Calculated properties

beta-Si3N4(0001) surface, 5.8 Å film
functional: MACE-MPA-0 (machine-learned potential)
surface energy: 2.60 J/m^2
measured: Si3N4 (phase not stated): mean surface energy = 1.8 J/m² (powder, clean, not oxidised)

alpha-GeSe (#62), two-dimensional crystal, 1 layer
functional: DFT-LDA
ionization potential (IP): 4.40 eV
measured: GeSe (orthorhombic layered, Pnma): ionisation energy = 5.48 eV (XPS)

HfTiO4 (#88)
functional: GGA-PBE
calculated energy band gap: 3.25 eV
measured: HfTiO4 (orthorhombic, Pbcn): optical gap = 3.42 eV (nanostructure, nanocrystalline sputtered film, allowed indirect transition, optical transmission)

CdTe(110) surface, 11.7 Å film
functional: SCAN
conduction band minimum below the vacuum level: 3.98 eV
measured: CdTe (F-43m): electron affinity = 4.28 eV

Sn2Si4C3Ge3 (#8)
functional: r2SCAN meta-GGA
cell volume per atom: 17.1 Å³/atom

ScAlP2 (#156)
functional: optB88-vdW
remark: doubtful: it includes the strain energy of another functional's geometry
formation energy: -0.84 eV/atom

AlBP2 (Cm), (010) surface, 5.0 Å film
functional: r2SCAN meta-GGA
E_vac − E_F: 5.06 eV

CrGe2Se2S (Immm)
functional: r2SCAN meta-GGA
remark: doubtful: the cell and its end members may not have kept one structure
formation energy referenced to the Immm phases of CrGe2Se3 and CrGe2S3: 12.25 meV/atom